Simulation summary

Within DFT (PBEsol), vysotskite (PdS) (P42/m) ([100] axis strained uniaxially by +2.4%) is found to have a volume of 17 Å³ per atom. Experimentally, unstrained PdS (P42/m) has a volume of 17.08 Å³/atom (diffraction).